{"formula": "dicyanogen", "sg": "No. 61", "case": "+1% biaxial strain in the (001) plane", "xc": "HSE06+D3", "volume [Å³/atom]": 17.6}
{"formula": "AgAlGeS4", "sg": "No. 82", "case": "-1% uniaxial strain along [001]", "xc": "PBEsol", "volume [Å³/atom]": 21.9}
{"formula": "hexagonal zinc telluride", "sg": "No. 186", "xc": "WC", "volume [Å³/atom]": 27.8, "experiment": "volume 27.59 Å³/atom (diffraction)"}
{"formula": "ditungsten nitride", "sg": "No. 136", "xc": "AM05", "volume [Å³/atom]": 12.4}
{"formula": "In3Ag2Co2Sb3", "sg": "No. 156", "xc": "HSE06", "volume [Å³/atom]": 21.2}
{"formula": "BaRh3Zn2", "sg": "No. 191", "case": "-3.6% biaxial strain in the (0001) plane", "xc": "r²SCAN+SOC", "volume [Å³/atom]": 17.3}
{"formula": "Zr2PtS6", "sg": "No. 162", "case": "-1% biaxial strain in the (0001) plane", "xc": "PET-MAD-S 1.6+D3(BJ) (machine-learned potential)", "volume [Å³/atom]": 21.7}
{"formula": "La2Lu2SiGeO", "sg": "No. 65", "xc": "SevenNet-l3i5 (machine-learned potential)", "volume [Å³/atom]": 23.2}
{"formula": "CdZn4S2Se3", "sg": "No. 160", "case": "-2.4% biaxial strain in the (0001) plane", "xc": "HSE06", "volume [Å³/atom]": 22.2}
{"formula": "SrCd2F6", "sg": "No. 12", "xc": "SevenNet-l3i5+D3(BJ) (machine-learned potential)", "volume [Å³/atom]": 17.5}
{"formula": "MgPb3S2SeTe", "sg": "I4mm", "xc": "r2SCAN", "volume [Å³/atom]": 28.3}
{"formula": "Y4N2STeSe", "sg": "No. 1", "xc": "SevenNet-l3i5+D3(BJ) (machine-learned potential)", "volume [Å³/atom]": 21.9}
{"formula": "Cd6TiO8", "sg": "No. 225", "xc": "HSE06", "volume [Å³/atom]": 13.5}
{"formula": "Ca2GeSe4", "sg": "No. 11", "xc": "r2SCAN", "volume [Å³/atom]": 26.3}
{"formula": "KInP2S7", "sg": "No. 5", "case": "at 0.5 GPa", "xc": "r2SCAN", "volume [Å³/atom]": 25.0, "experiment": "KInP2S7 (C2) at ambient pressure: volume 24.74 Å³/atom (diffraction)"}
{"formula": "CsRbNaAs", "sg": "No. 186", "case": "at 1 GPa", "xc": "PBEsol", "volume [Å³/atom]": 34.6}